Calculated properties

compound & symmetry & method & remark & calculated VBM–CBM gap [eV] & expt. \\
\hline
La2PtO4 & Cmce & HSE & - & 1.95 & - \\
barium niobium gallium silicate & #150 & DD-RSH-CAM with spin-orbit coupling & - & 7.11 & - \\
Cd2ZnTe3 & Cc & TASK & - & 2.07 & - \\
Ba4Nb2WO12 & #160 & an optimally tuned hybrid with spin-orbit coupling & - & 4.72 & - \\
trirutile lithium hexafluorogermanate & - & r²SCAN0 & - & 10.54 & - \\
SmAlO3 & Pnma & r²SCAN & 4f levels left out & 5.17 & - \\
ordered Cd0.8Zn0.2Te & #82 & HSE & - & 1.63 & Cd0.8Zn0.2Te (alloy, F-43m): band gap 1.57 eV (300 K, optical transmission cut-on) \\
tantalum(V) oxide & #59 & DD-r²SCANH with spin-orbit coupling & - & 4.65 & Ta2O5 (phase not stated): band gap 4.0 eV (n-type) \\
GeSiTe3 & #14 & HSE & - & 1.33 & - \\
ordered Mg0.2Zn0.8S & #36 & r²SCAN & - & 3.02 & - \\
Li4Sn2H & #65 & r²SCAN & - & 0.00 & - \\
AgCuCdSiSe4 & I-4 & DD-r²SCANH with spin-orbit coupling & - & 1.38 & - \\
Sr2Ti3O8 & Cmmm & r²SCANh & - & 2.78 & - \\
NaCdCl3 & #62 & HSE & - & 4.52 & - \\
low-pressure magnesium boronitride & - & r²SCAN & - & 1.83 & - \\
TiGeO4 & Cmmm & G0W0 with spin-orbit coupling & - & 3.19 & - \\